Simulation summary

Task: estimate the GGA-PBEsol result for YNi2Al2 in I4/mmm, tetragonal.
Answer: atomic volume 15.9 Å³ per atom

Q: What does GGA-PBEsol give for MgNi2Te3 in P6_322, hexagonal?
A: The atomic volume is 20.1 Å³ per atom.

Task: estimate the MACE-MPA-0 (machine-learned potential) result for Rb2LaOsO6 in Fm-3m, cubic.
Answer: atomic volume 16.1 Å³ per atom

Task: estimate the r²SCAN result for Ag3InGa3 in P6_3/mmc, hexagonal.
Answer: atomic volume 19.6 Å³ per atom

Q: What does GGA-PBEsol give for Sb2O3 in Pccn?
A: The atomic volume is 16.2 Å³ per atom.
In the lab, it shows a volume of 16.56 Å³/atom (diffraction).

Q: What does GGA-PBEsol give for TiInSn in P2_1/m, monoclinic?
A: The atomic volume is 20.2 Å³ per atom.

Q: What does LDA give for Se2Te in C2, monoclinic?
A: The atomic volume is 25.2 Å³ per atom.

Q: What does GGA-PBEsol give for ordered Hg0.4Zn0.6Te in Cm, monoclinic?
A: The atomic volume is 30.3 Å³ per atom.

Task: estimate the PBEsol+D3 result for NaCl-type BaPo.
Answer: atomic volume 43.0 Å³ per atom

Task: estimate the r²SCAN result for GaAlBSb3 in Imm2, orthorhombic.
Answer: atomic volume 25.3 Å³ per atom

Q: What does r²SCAN give for Sc4SbTeSeS in P2/m?
A: The atomic volume is 22.1 Å³ per atom.

Q: What does GGA-PBEsol give for Mg4Ag3Sn in R-3m?
A: The atomic volume is 19.0 Å³ per atom.

Task: estimate the HSE result for ordered Ga0.8Al0.2P0.6As0.4 in R3m, rhombohedral.
Answer: atomic volume 21.4 Å³ per atom

Q: What does GGA-PBEsol give for Fe3Ru5Co2Ni4 in Amm2, orthorhombic (remark: doubtful)?
A: The atomic volume is 11.5 Å³ per atom.

Q: What does r²SCAN give for ordered Ga0.6Al0.4P0.6Sb0.4 in R3m, rhombohedral?
A: The atomic volume is 23.7 Å³ per atom.

Q: What does HSE06+D3 give for tetragonal ZrOS in P4/nmm?
A: The atomic volume is 13.4 Å³ per atom.
When ZrOS (P213) is measured, the volume is 15.40 Å³/atom (diffraction).

Task: estimate the r²SCAN result for MgCd3Zn2Te2S4 in Cm.
Answer: atomic volume 25.8 Å³ per atom

Task: estimate the r²SCAN result for VCr6 in C2/m, monoclinic.
Answer: atomic volume 11.5 Å³ per atom

Q: What does r²SCAN give for CdRh4Zn2Ge in P4/mmm, tetragonal?
A: The atomic volume is 14.1 Å³ per atom.

Task: estimate the SevenNet-0+D3(BJ) (machine-learned potential) result for ZnBi2F12 in P-1, triclinic.
Answer: atomic volume 14.7 Å³ per atom

Task: estimate the SevenNet-0 (machine-learned potential) result for Ti3MoPt in Cmcm.
Answer: atomic volume 15.8 Å³ per atom

Q: What does HSE give for Ba2PdTe in Imma, orthorhombic?
A: The atomic volume is 39.9 Å³ per atom.

Task: estimate the optB88-vdW result for Pt3NiAl4 in P4/mmm, tetragonal.
Answer: atomic volume 14.1 Å³ per atom

Task: estimate the MACE-MPA-0 (machine-learned potential) result for ordered Mg0.8Zn0.2S0.8Te0.2 in Cm, monoclinic.
Answer: atomic volume 24.5 Å³ per atom

Task: estimate the EAM (force field) result for ordered TaW0.2Mo0.8 in P4/mmm, tetragonal.
Answer: atomic volume 16.7 Å³ per atom

Q: What does HSE give for Cs2HfCl4Br2 in C2/m, monoclinic?
A: The atomic volume is 35.1 Å³ per atom.

Task: estimate the rigid-ion Morse (force field) result for TiGeO4 in I-4m2, tetragonal.
Answer: atomic volume 10.8 Å³ per atom

Task: estimate the MS-PBEl result for MgPtIn in F-43m, cubic.
Answer: atomic volume 21.1 Å³ per atom

Q: What does r²SCAN give for Ta4CoRu7Al4 in P-43m?
A: The atomic volume is 14.4 Å³ per atom.

Task: estimate the PET-OMAD-S (machine-learned potential) result for Pd3TeS2 in R32, rhombohedral.
Answer: atomic volume 17.6 Å³ per atom

Task: estimate the HSE result for NaFeGe2O6 pyroxene (remark: not the ground state).
Answer: atomic volume 11.9 Å³ per atom

Task: estimate the PET-OMat-S (machine-learned potential) result for Cd2SeTe in P4/nmm.
Answer: atomic volume 26.4 Å³ per atom